Calculated properties

compound	symmetry	method	B$_{0}$ (AFQMC) [GPa]	AFQMC atomic volume [Å³/atom]	volume correction ΔV/V from AFQMC [%]	experiment
Ba2ZnWO6	Fm-3m	AFQMC on the volume (with the RPA's size correction)	160.1	13.33	-0.7	volume 13.37 Å³/atom (diffraction)